{"formula": "Ta₂Co", "sg": "I4/mcm", "xc": "DFT-PBEsol", "volume [Å³/atom]": 15.1, "measured": "volume = 15.49 Å³/atom (diffraction)"}
{"formula": "KUF₆", "sg": "R3̄", "xc": "DFT-PBEsol", "volume [Å³/atom]": 16.8}
{"formula": "PS₃F", "sg": "Pc", "case": "+3.6% (100) biaxial strain, out-of-plane dimension fixed", "xc": "r2SCAN+D3(BJ)", "mean electron mass [m_e]": 1.54}
{"formula": "Ba₃As₂P", "sg": "P6̄2m", "xc": "DFT-r2SCAN", "bulk modulus [GPa]": 37}
{"formula": "WCu₇", "sg": "Fm3̄m", "case": "at the lattice parameters of WCo₇", "xc": "DFT-PBEsol", "density of states within about 0.2 eV of the Fermi level [states/eV per atom]": 0.931, "largest spin moment on one atom [μB]": 0.000}
{"formula": "Ti₆PdPt", "sg": "Pm3̄", "xc": "revTPSS", "volume [Å³/atom]": 15.6}
{"formula": "B₂Cl₃I₃", "sg": "P6̄", "xc": "HSE06+BSE", "binding energy of the lowest direct exciton [eV]": 2.483, "energy of the lowest bright exciton [eV]": 2.652}
{"formula": "Pb₂HgO₂Cl₂", "sg": "C2/m", "case": "(010) biaxial strain, ε = +2.4%", "xc": "TASK", "onset of strong absorption (10 per μm) [eV]": 4.290, "reflectance at 589 nm [%]": 12.34, "refractive index at 589 nm": 2.083, "extinction coefficient at 589 nm": 0.000, "refractive index at 193 nm": 2.350, "extinction coefficient at 193 nm": 1.036}
{"formula": "X2-Y2SiO5", "sg": "C2/c", "case": "+1% biaxial strain in the (001) plane", "xc": "DFT-HSE06", "computed band gap [eV]": 6.44, "measured": "unstrained Y2SiO5 (C2/c): optical gap = 6.69 eV (8 K)"}
{"formula": "ScBiRu₂O₆", "sg": "C2/m", "xc": "DFT-r2SCAN", "energy of formation [eV/atom]": -1.38}
{"formula": "MnTiCl₆", "sg": "R3̄", "xc": "DFT-r2SCAN", "density [g/cm³]": 2.893, "mean distance to the nearest neighbour [Å]": 2.374, "lattice constant a [Å]": 6.133, "lattice constant c [Å]": 16.68, "mean distance from the Cl site to its 2 nearest neighbours [Å]": 2.435}
{"formula": "A15 V₃Sn", "case": "uniaxial [111] strain of -2.4%", "xc": "DFT-r2SCAN", "density of states within about 0.2 eV of the Fermi level [states/eV per atom]": 1.364, "energy relative to the unstrained cell [meV/atom]": 1.473, "uniaxial stress, positive in tension [GPa]": -1.151}
{"formula": "TaN", "sg": "P6₃/mmc", "case": "at 1.5 gigapascals", "xc": "DFT-PBEsol", "density of states within about 0.2 eV of the Fermi level [states/eV per atom]": 0.259, "mean Fermi velocity [10⁵ m/s]": 4.867}
{"formula": "CsCoCl3", "sg": "P63/mmc", "case": "+2.25% biaxial strain in the (0001) plane", "xc": "DFT-r2SCAN", "lattice constant a [Å]": 7.412, "lattice constant c [Å]": 5.922, "density [g/cm³]": 3.515, "mean distance to the nearest neighbour [Å]": 2.691, "shortest distance from Co to its first shell of neighbours [Å]": 2.436, "longest distance from Co to its first shell of neighbours [Å]": 2.436, "measured": "unstrained CsCoCl3 (P63/mmc): a = 7.202, c = 6.032 Å (diffraction)"}
{"formula": "MoAu₅", "sg": "Cmmm", "xc": "DFT-PBEsol", "remark": "not the ground state", "bulk modulus [GPa]": 175}
{"formula": "CaPtGa₆", "sg": "P4/mmm", "xc": "DFT-PBEsol", "density of states within about 0.2 eV of the Fermi level [states/eV per atom]": 0.288}
{"formula": "Sc₅Co₄Sb", "sg": "P4/mmm", "xc": "DFT-PBEsol", "density of states within about 0.2 eV of the Fermi level [states/eV per atom]": 0.497, "spin polarisation near the Fermi level [%]": 4.14, "largest spin moment on one atom [μB]": 0.363}
{"formula": "VCoNiSi₃", "sg": "R3m", "xc": "WC", "remark": "doubtful: the gap is so narrow that the bands may be crossed or inverted", "computed band gap [eV]": 0.06}
{"formula": "Pb₈S₅SeTe₂", "sg": "P2/m", "xc": "PET-MAD-S 1.6 (machine-learned potential)", "shear modulus (Hill average) [GPa]": 24.03, "Young's modulus (Hill average) [GPa]": 62.06, "Poisson's ratio (Hill average)": 0.291, "longitudinal speed of sound in a polycrystal [km/s]": 3.264, "transverse speed of sound in a polycrystal [km/s]": 1.771, "elastic Debye temperature [K]": 191.1}
{"formula": "ErCoAlGa", "sg": "Cmc21", "xc": "PET-OMat-S (machine-learned potential)", "volume [Å³/atom]": 17.2}
{"formula": "Ca₂Al₂S₂Se₃", "sg": "P3̄m1", "xc": "DFT (LDA)", "remark": "doubtful: it includes the strain energy of another functional's geometry", "energy of formation [eV/atom]": -1.55}
{"formula": "In6S7", "sg": "P21/m", "xc": "DFT (LDA)", "computed smallest direct gap [eV]": 0.216, "measured": "band gap = 0.64 eV (single crystal, electrical conductivity and Hall coefficient against temperature)"}
{"formula": "NaAgCdSeS", "sg": "P3m1", "case": "+1.5% uniaxial strain along [1-100]", "xc": "DFT-HSE06", "computed smallest direct gap [eV]": 0.687}
{"formula": "LuY5Bi6", "sg": "C2/m", "xc": "PET-OMAD-S (machine-learned potential)", "bulk modulus [GPa]": 56}